First-principles data

CaLa2TiO6 in R-3, no. 148, on the lattice of CaLa2ZrO6 by LMBJ => calculated min. direct gap 4.044 eV
InAl4N2P3 in I-4m2, no. 119, on the lattice of GaAl4N2P3 by HSE06 (remark: doubtful) => calculated min. direct gap 0.403 eV
RbPbRhF6 in F-43m, no. 216 by QSGW => calculated min. direct gap 6.327 eV
Li3POSe3 in Cm, no. 8 by r2SCANh => calculated min. direct gap 3.531 eV
K3Tl2Br5 in I4/mmm, no. 139 by HSE06 => calculated min. direct gap 3.457 eV
HfSiO4 in I41/amd, +1% uniaxial strain along [001] by PBEsol => calculated min. direct gap 5.666 eV
YLuCu2Te4 in P2/m by HSE06 => calculated min. direct gap 1.254 eV, median optical excitation energy 4.091 eV
InAl5P6 in C222, no. 21 by HSE06@PBE => calculated min. direct gap 2.344 eV
Mg4Hg3S6Se in R3m, no. 160 by TASK => calculated min. direct gap 1.497 eV
wurtzite-stannite Cu2ZnGeS4 in Pmn21 by HSE06 => calculated min. direct gap 1.844 eV [experimental value: smallest direct gap = 2.38 eV (300 K, electrolyte electroreflectance)]
PbHg2ZnTe4 in R3m, no. 160 by PBEsol0 (remark: doubtful: differences from other cells or methods may come from unequal k-meshes, smearings or other settings) => calculated min. direct gap 1.504 eV
Ca2Si3O8 in C2/m, no. 12, +1% biaxial strain in the (001) plane, other dimensions held by B3PW91 => calculated min. direct gap 6.802 eV, median optical excitation energy 14.72 eV